Simulation summary

We ran r²SCAN-L on Pt3Rh [Cmmm] and found that its cell volume per atom is 15 Å3/atom. We ran r²SCAN+rVV10 on Ba3SiO [Imma] and found that its cell volume per atom is 30 Å3/atom. We ran PET-OMat-S (machine-learned potential) on TiAgZn2 [Fm-3m] and found that its cell volume per atom is 16 Å3/atom. We ran r²SCAN on KNaSe6At2 [R3] and found that its cell volume per atom is 40 Å3/atom. We ran SevenNet-0 (machine-learned potential) on AlCoRhNi [Pmmm] and found that its cell volume per atom is 12 Å3/atom. When FeRuGa6 [Pmn21] is calculated with GGA-PBEsol, the cell volume per atom is 16 Å3/atom. We ran AM05 on ScAlN2 [P-4m2] and found that its cell volume per atom is 12 Å3/atom. We ran GGA-PBEsol on InGaSb2O8 [P-1] and found that its cell volume per atom is 12 Å3/atom. We ran GGA-PBEsol on Sc3As2S [Immm] (at 15 GPa) and found that its cell volume per atom is 17 Å3/atom. We ran DFT-LDA on TlPbGaCl6 [P3] and found that its cell volume per atom is 23 Å3/atom. When HZnOF [Pnma] is calculated with PET-OMat-S (machine-learned potential), the cell volume per atom is 10 Å3/atom. When HZnOF (Pnma) is measured, the volume is 9.38 Å³/atom (diffraction). We ran r²SCAN+SOC on Sn3Si4C3 [R3m] and found that its cell volume per atom is 18 Å3/atom.